O3 Sr1 Ti1 (R-3c) by r2SCAN meta-GGA → volume 12 Å³ per atom [experiment: O3 Sr1 Ti1 (Pm-3m): volume 11.85 Å³/atom (diffraction)]